Simulation summary

Compound & Symmetry & Case & Method & Result & experiment \\
\hline
Fe3PtNi8 & C2/m & - & MACE-MPA-0 (machine-learned potential) & volume per atom 12 Å3/atom & - \\
KInS2 & R-3m & -0.75% biaxial strain in the (0001) plane & HSE06@PBE & computed bandgap 3.0 eV & - \\
orthorhombic GaAl2Sb3 & #44 & uniaxial [010] strain of +2% & MACE-MPA-0 (machine-learned potential) & E_strained − E_unstrained 2.495 meV atom⁻¹; uniaxial stress (tension positive) 1.331 GPa & - \\
orthorhombic AlB3N2As2 & #25 & - & rev-vdW-DF2 & volume per atom 14 Å3/atom & - \\
monoclinic SnWO5 & #6 & - & GW (G0W0@PBE) & computed bandgap 1.7 eV & - \\
monoclinic TaIrO4 & #14 & - & DFT (PBEsol) & computed bandgap 0.3 eV & - \\
trigonal TiMoN2 & #156 & - & DFT-LDA & D(E) averaged from about 0.4 eV below to about 0.4 eV above E_F 0.403 states/eV per atom & - \\
orthorhombic TiSi2O6 & #21 & - & HSE06 hybrid DFT & computed min. direct gap 6.232 eV & - \\
trigonal ordered W0.5Mo0.5N & #156 & P3m1 site ordering, fraction of unlike pairs = 6% & PET-OMAD-S (machine-learned potential) & compression modulus 358 GPa & - \\
Ti & Fm-3m & - & GFN1-xTB (tight binding) & volume per atom 18 Å3/atom & Ti (P63/mmc): volume = 17.66 Å³/atom (diffraction) \\
Sr2TiGeO6 & Fm-3m & - & MACE-MPA-0 (machine-learned potential) & softest optical mode frequency at q = 0 (negative if unstable) 32.46 1/cm & - \\
orthorhombic ordered GaP0.6As0.4 & #44 & - & PBE0+D4 & computed min. direct gap 2.822 eV & GaP0.6As0.4 (alloy, F-43m): smallest direct gap = 2.16 eV (polycrystal, 1e+17 carriers per cm³, 300 K, electroreflectance) \\